DFT (PBE) predicts that the magnesium vanadium germanide MgV6Ge6 (P6/mmm) has a largest local magnetic moment (spin contribution) of 0.000 μB.

DFT (PBEsol) gives the manganese iron telluride Mn2FeTe3 (R-3c) (+3% biaxial strain in the (0001) plane) a largest local magnetic moment (spin contribution) of 3.247 μB and an average in-plane stress (tensile positive) of 3.226 GPa.

DFT (PBEsol) gives HfVN2 (P4/mmm) (spins alternating (001) planes) (remark: doubtful) a largest local magnetic moment (spin contribution) of 0.920 μB.

DFT (r2SCAN) gives FePS3 (iron phosphorus trisulfide) (C2/m) (+2.4% biaxial strain in the (001) plane, other dimensions held) (remark: not the ground state) a largest local magnetic moment (spin contribution) of 3.343 μB. In experiments on unstrained FePS3 (monoclinic layered, C2/m), the ordered moment is 4.52 μB (single crystal, for Fe, 2 K, single-crystal neutron diffraction).

DFT (r2SCAN) gives hexagonal manganese telluride a largest local magnetic moment (spin contribution) of 4.378 μB. When it is measured, the ordered moment is 4.35 μB (single crystal, for Mn, single-crystal neutron diffraction at 90 K).

LDA+U predicts that β-manganese dioxide (-1% biaxial strain in the (001) plane) has a largest local magnetic moment (spin contribution) of 2.473 μB. As measured, unstrained MnO2 (rutile, P42/mnm) has an ordered moment of 2.34 μB (for Mn, neutron scattering).

DFT (PBE) predicts that the copper zinc oxide CuZn2O3 (P3m1) (P3m1 order with 33% unlike pairs) has a largest local magnetic moment (spin contribution) of 0.152 μB.

PBE+U gives the cadmium nickel oxide CdNi7O8 (Amm2) a largest local magnetic moment (spin contribution) of 1.800 μB.

DFT (PBE) predicts that the cadmium manganese telluride CdMnTe2 (I-42d) (at 1.5 GPa) has a largest local magnetic moment (spin contribution) of 4.110 μB.

DFT (PBEsol) gives intermetallic TaFe2 (Fd-3m) a largest local magnetic moment (spin contribution) of 1.255 μB, a νH of 0.267, a longitudinal sound velocity vl (polycrystalline) of 5.178 km/s, a shear sound speed (polycrystalline) of 2.921 km/s and a ΘD (elastic) of 416.6 K.

DFT-LDA gives MoMn3O8 (P2/m) (+2% biaxial strain in the (001) plane) a largest local magnetic moment (spin contribution) of 2.909 μB.

PBE+U gives the bismuth chromium oxide Bi2Cr4O11 (C2/m) a largest local magnetic moment (spin contribution) of 2.460 μB.

DFT (r2SCAN) predicts that YMnWO6 (C2/c) has a largest local magnetic moment (spin contribution) of 3.720 μB.

SCAN gives MnBr2 (manganese(II) bromide) (C2/m) a largest local magnetic moment (spin contribution) of 4.402 μB. When MnBr2 (trigonal, P-3m1) is measured, the ordered moment is 5 μB (for Mn, 1.35 K).

DFT (r2SCAN) predicts that Rb4MnO3 (P-1) has a largest local magnetic moment (spin contribution) of 4.260 μB.

DFT (PBE) gives the scandium tungsten cobalt phosphide Sc9WCo3P (P6_3/mmc) a largest local magnetic moment (spin contribution) of 0.000 μB.